DFT results

CoZrO3 (R-3); MACE-MPA-0 (machine-learned potential) (remark: without LO-TO splitting); highest zone-center phonon: 619 cm-1
SrGeCl6 (Fm-3m); SevenNet-0 (machine-learned potential) (remark: without LO-TO splitting); highest zone-center phonon: 299 cm-1
ordered Cs0.5Rb0.5CdBi (#99); PET-MAD-S 1.6 (machine-learned potential) (remark: without LO-TO splitting); highest zone-center phonon: 119 cm-1
RbCs5As2 (P3m1); MACE-MPA-0 (machine-learned potential) (remark: without LO-TO splitting); highest zone-center phonon: 83 cm-1
Sr2Rh2Ni (Immm); PET-OMat-S (machine-learned potential) (remark: without LO-TO splitting); highest zone-center phonon: 206 cm-1
K2GeF6 (#164), (0001) biaxial strain, ε = +1.2%; DFT (PBEsol) (remark: without LO-TO splitting); highest zone-center phonon: 579 cm-1 [observed: unstrained K2GeF6 (P-3m1): highest zone-centre phonon 630 cm⁻¹ (powder, Raman)]
AuCd5Ga4 (#166); DFT (PBEsol) (remark: without LO-TO splitting); highest zone-center phonon: 136 cm-1
Ru2NiSn (#123); DFT (PBEsol) (remark: without LO-TO splitting); highest zone-center phonon: 273 cm-1